Calculated properties

- HfTi in C2, (100) slab, 6.6-Å-thick slab: DFT (PBEsol) surface energy 2.25 J/m²
- TiSiC2 in P63mc, N substituting for C (next to 1 Si and 3 Ti), 1 in 16: DFT (PBEsol) calculated widest gap near the Fermi level 0.873 eV, calculated gap between filled and empty levels 0.000 eV
- Hf2TaNb2N5 in Imm2: DFT (PBE) formation energy -1.30 eV per atom
- ScTaO4 in I-4m2, (100) surface, 3.9 Å film: LAK ionization potential 7.69 eV
- alpha-LiH2N, neutral Li vacancy (4-fold site), pure-element reservoirs, 32-atom supercell: DFT-LDA (remark: doubtful: it includes the strain energy of another functional's geometry) formation energy 3.89 eV
- alpha-PbO2-type tin dioxide in Pbcn, (001) slab, 10.6-Å-thick slab: HSE06@PBE calculated band gap 1.86 eV [experimental value: SnO2 (Pbcn): band gap 3.74 eV (film, optical transmission)]
- sodium bismuth sulfide (NaBiS2) in R-3m: r2SCAN meta-GGA lattice constant a 4.044 Å, lattice constant c 20.25 Å, density 5.144 g/cm³, mean distance to the nearest neighbour 2.859 Å, shortest distance between two atoms 2.838 Å
- CdZn3O4 in Cm: DFT (PBE) formation energy -1.29 eV per atom
- Sn6MgZnO8 in P1: DFT (PBEsol) formation energy -1.45 eV per atom
- HfTiS2Se2 in Pm, neutral Se on the S site (next to 2 Hf and 1 Ti), pure-element reservoirs, 24-atom supercell: MACE-MPA-0 (machine-learned potential) (remark: doubtful: it includes the strain energy of another functional's geometry) formation energy 0.36 eV
- RuCoAl2 in P4/mmm: DFT (PBEsol) bulk modulus 204 GPa
- SiGe in Pmma, (100) slab, slab thickness 7.9 Å, H-passivated: HSE06@PBE calculated smallest direct gap 1.894 eV
- RhPb2 in I4/mcm, neutral O interstitial, 24-atom host supercell: DFT (PBE) density of states within about 0.4 eV of the Fermi level 0.545 states/eV per atom
- strontium gallium tantalate (Sr2GaTaO6) in I4/m, N dopant on an O site (6-fold site), substituted fraction x = 1/24: MACE-MPA-0 (machine-learned potential) substitution energy 4.21 eV
- InGaAl2PAs3 in Amm2: DFT (PBE) calculated band gap 0.54 eV
- Cr3Si in Pm-3n, neutral Si-on-Cr antisite, 32-atom cell, Si-rich: PET-MAD-S 1.6 (machine-learned potential) formation energy 0.69 eV